Computed values

crystal	space group	system	theory	result	experiment
RhSi2	Fm-3m	spin-orbit: if heavy	phonons alone in r²SCAN, at 300 K	intrinsic (phonon-limited) resistivity ρ at 300 K 20.74 uOhm cm; electron MFP at 300 K (r²SCAN, incl. SOC correction if any) 5.1 nm	-
LiCu$_{2}$Al	Fm$\bar{3}$m	spin-orbit: if heavy	phonons alone in r²SCAN, at 300 K	intrinsic (phonon-limited) resistivity ρ at 300 K 4.25 uOhm cm; electron MFP at 300 K (r²SCAN, incl. SOC correction if any) 18.9 nm	-
ordered Ga$_{0.2}$Al$_{0.8}$	I4/m	spin-orbit: if heavy	phonons alone in r²SCAN, at 300 K	intrinsic (phonon-limited) resistivity ρ at 300 K 3.57 uOhm cm; electron MFP at 300 K (r²SCAN, incl. SOC correction if any) 17.0 nm	-
Co$_{2}$Pt	Cmcm	-	phonons alone in PBEsol, with the spins held in order, at 300 K	intrinsic (phonon-limited) resistivity ρ at 300 K 4.05 uOhm cm; phonon-limited electron mean free path at 300 K 47.2 nm	-
Co$_{3}$Ni	Pm$\bar{3}$m	-	phonons alone in PBEsol, with the spins held in order, at 300 K	intrinsic (phonon-limited) resistivity ρ at 300 K 2.03 uOhm cm; phonon-limited electron mean free path at 300 K 67.3 nm	-
CaNiH$_{3}$	Pm$\bar{3}$m	spin-orbit: if heavy	phonons alone in r²SCAN, at 300 K	intrinsic (phonon-limited) resistivity ρ at 300 K 2.56 uOhm cm; electron MFP at 300 K (r²SCAN, incl. SOC correction if any) 59.7 nm	-
BaCuAg	P-6m2	spin-orbit: if heavy	phonons alone in r²SCAN, at 300 K	intrinsic (phonon-limited) resistivity ρ at 300 K 14.84 uOhm cm; electron MFP at 300 K (r²SCAN, incl. SOC correction if any) 15.1 nm	-
CaCu$_{2}$Al	P6$_{3}$/mmc	spin-orbit: if heavy	phonons alone in r²SCAN, at 300 K	intrinsic (phonon-limited) resistivity ρ at 300 K 6.65 uOhm cm; electron MFP at 300 K (r²SCAN, incl. SOC correction if any) 16.2 nm	-
ScHf2ZrC4	R-3m	spin-orbit: if heavy	the Boltzmann equation for a metal (on r²SCAN's electron-phonon coupling, with PBEsol's spin-orbit correction)	intrinsic (phonon-limited) resistivity ρ at 300 K 11.39 uOhm cm; r2SCAN electron-phonon resistivity at 300 K in the lowest-resistivity direction, including any SOC correction 10.03 uOhm cm; maximum-to-minimum directional resistivity ratio from r2SCAN with any spin-orbit coupling correction 1.56; electron MFP at 300 K (r²SCAN, incl. SOC correction if any) 14.3 nm; Drude relaxation time at 300 K (r2SCAN, with any spin-orbit correction) 22.3 fs; r2SCAN resistivity of a square wire of width 8 nm at 300 K, including any spin-orbit correction 27.0 uOhm cm	-
Fe4Co3	I4/mmm	-	phonons alone in PBEsol, with the spins held in order, at 300 K	intrinsic (phonon-limited) resistivity ρ at 300 K 2.54 uOhm cm; phonon-limited electron mean free path at 300 K 62.0 nm	-
Zr6SiB11	P-62m	spin-orbit: if heavy	phonons alone in r²SCAN, at 300 K	intrinsic (phonon-limited) resistivity ρ at 300 K 7.41 uOhm cm; electron MFP at 300 K (r²SCAN, incl. SOC correction if any) 21.2 nm	-
FeAl	P4/mmm	-	phonons alone in PBEsol, with the spins held in order, at 300 K	intrinsic (phonon-limited) resistivity ρ at 300 K 46.48 uOhm cm; phonon-limited electron mean free path at 300 K 4.6 nm	FeAl (Pm-3m): resistivity = 56.7 μΩ cm (295 K)